[HSEsol] Zn3Ta in I4/mmm, no. 139: calculated band gap = 0.00 eV
[r2SCAN] barium aluminum niobate in Fm-3m, no. 225, under biaxial strain of +1% in the (111) plane (remark: doubtful: the result may have an error that comes from the set-up or the analysis): electron effective mass m* = 1.12 m_e
[rev-vdW-DF2] elemental nitrogen in C2221, no. 20, at 1 GPa: calculated band gap = 6.73 eV; vs experimental value: N2 (Pa-3): optical gap 8.5 eV (film, 6 K, VUV absorption)
[PET-OMat-S (machine-learned potential)] MnPb2NSb in P4/mmm, no. 123 (remark: not the ground state): min. optical phonon freq. at Γ (imag. as negative) = -123.6 cm-1
[MACE-MPA-0 (machine-learned potential)] CuIr3 in I4/mmm, no. 139: Hill-averaged shear modulus GH = 125.3 GPa, E_Hill = 332.0 GPa, C11 = 422.9 GPa, C12 = 262.9 GPa, C13 = 250.9 GPa, C33 = 465.7 GPa
[HSE06] 36H-SiC in P3m1, +4.5% uniaxial strain along [0001], other dimensions held: electron effective mass m* = 0.56 m_e; vs experimental value: unstrained SiC (α, P63mc): electron mass 0.6 m_e (averaged effective mass)
[LAK] PtCo in P-3m1, no. 164, under biaxial strain of +1% in the (0001) plane: magnetization M = 1.18 μB per atom; vs experimental value: unstrained PtCo (tetragonal, P4/mmm): saturation moment per atom 1.18 μB
[HISS] SnAlAg6Mg8 in I4/mmm, no. 139: calculated band gap = 0.00 eV